Calculated properties

LiCsSe [#131]
functional: PBEsol+SOC
calculated lowest direct bandgap: 1.307 eV

TaScSr2O6 [#123]
functional: DFT-HSE06
calculated lowest direct bandgap: 4.546 eV

Zn2K3RbSe4 [#8]
functional: DFT-HSE06
calculated lowest direct bandgap: 3.168 eV

ZnMgK2STe2 [#8]
functional: SCAN
calculated lowest direct bandgap: 2.545 eV

Zn3Be3S5Se [#156], (0001) biaxial strain, ε = -1%
functional: B1WC
calculated lowest direct bandgap: 3.200 eV

Pt2HfS2Se4 [#8]
functional: HSE06+D3(BJ)
calculated lowest direct bandgap: 1.533 eV

GaAlPBi [#25]
functional: sX-LDA
remark: doubtful: the gap is so narrow that the bands may be crossed or inverted
calculated lowest direct bandgap: 0.022 eV

AgAsO3 [#12]
functional: DFT-HSE06
calculated lowest direct bandgap: 1.956 eV

Ba3P2O2Se6 [#164], (0001) biaxial strain, ε = +0.75%
functional: DFT-HSE06
calculated lowest direct bandgap: 1.982 eV

AlInCu2O4 [#10]
functional: DFT-r2SCAN
calculated lowest direct bandgap: 1.512 eV

Sc2LaO4I [#123]
functional: DFT-HSE06
calculated lowest direct bandgap: 3.288 eV
directionally averaged hole effective mass (harmonic mean): 0.572 mₑ

ordered AlAs0.8Sb0.2 [#119], +1% axial strain along [001] at fixed cross-section
functional: DFT-HSE06
calculated lowest direct bandgap: 1.859 eV

CsNa2LaBr6 [R3]
functional: LDA+SOC
calculated lowest direct bandgap: 3.434 eV

gallium(II) sulfide [#160]
functional: HSE06+D3(BJ)
calculated lowest direct bandgap: 2.777 eV
experiment: GaS (phase not stated): smallest direct gap = 3.05 eV (single crystal, 77 K)

VLi3S3Se [#160]
functional: DFT-PBEsol
calculated lowest direct bandgap: 2.027 eV

wurtzite BP [P63mc]
functional: TM
calculated lowest direct bandgap: 2.777 eV
experiment: BP (F-43m): smallest direct gap = 4.25 eV (film, photo- and electroreflectance)

GeO2 [Pna21], +1% uniaxial strain along [100], other dimensions held
functional: r2SCAN+rVV10
calculated lowest direct bandgap: 4.465 eV
experiment: unstrained GeO2 (rutile, P42/mnm): band gap = 4.68 eV

ordered Mg0.5Cd0.5S [#156], -3% strain applied along the [1-100] axis
functional: r2SCAN+SOC
calculated lowest direct bandgap: 2.392 eV

Mg2PbSnS4 [Pmm2], on the lattice of Mg2PbSnSe4
functional: DFT-HSE06
calculated lowest direct bandgap: 1.969 eV

rock-salt magnesium selenide
functional: evGW@r2SCAN
calculated lowest direct bandgap: 4.505 eV
experiment: MgSe (zinc blende, F-43m): band gap = 4.05 eV (300 K)

Al3PAsSb [Cm]
functional: DD-RSH-CAM
calculated lowest direct bandgap: 1.490 eV

B4P2AsSb [P3m1]
functional: DFT-HSE06
calculated lowest direct bandgap: 2.106 eV
directionally averaged hole effective mass (harmonic mean): 0.314 mₑ

RbCsHCl [#160], +1.6% (0001) biaxial strain, out-of-plane dimension fixed
functional: evGW0@r2SCAN
calculated lowest direct bandgap: 6.405 eV

BeK2Rb2AsP [#160], -3% axial strain along [11-20] at fixed cross-section
functional: r2SCAN0
calculated lowest direct bandgap: 2.492 eV

MgSr2S3 [#164]
functional: vdW-DF-C09
calculated lowest direct bandgap: 3.178 eV

SrAsH [#11], (010) biaxial strain, ε = -1.6%
functional: DD-RSH-CAM
calculated lowest direct bandgap: 1.533 eV

Li2RbCsSe2 [#99]
functional: M06-SX
calculated lowest direct bandgap: 3.440 eV

ZnH2CdO2Cl2 [#156]
functional: DFT-HSE06
calculated lowest direct bandgap: 4.120 eV
directionally averaged hole effective mass (harmonic mean): 1.272 mₑ

Al2Ru [#70]
functional: rSCAN
calculated lowest direct bandgap: 1.330 eV

chalcopyrite zinc tin arsenide, -2.4% strain applied along the [001] axis
functional: evGW0@r2SCAN
calculated lowest direct bandgap: 0.602 eV
experiment: unstrained ZnSnAs2 (I-42d): band gap = 0.7 eV (polycrystal, thermal gap from Arrhenius slope of high-temperature conductivity)

Sc2CF2 [#164]
functional: HSE06+D3(BJ)
calculated lowest direct bandgap: 2.385 eV
Voigt–Reuss–Hill shear modulus: 67.95 GPa
Young's modulus E in the Hill approximation: 162.1 GPa
elastic constant C11: 293.2 GPa
elastic constant C12: 78.77 GPa
elastic constant C13: 60.69 GPa

ordered Ga0.4Al0.6N [#160]
functional: r2SCAN0
calculated lowest direct bandgap: 5.087 eV
experiment: Ga0.4Al0.6N (alloy, P63mc): band gap = 5.0 eV (film, 10 K, band-edge photoluminescence peak)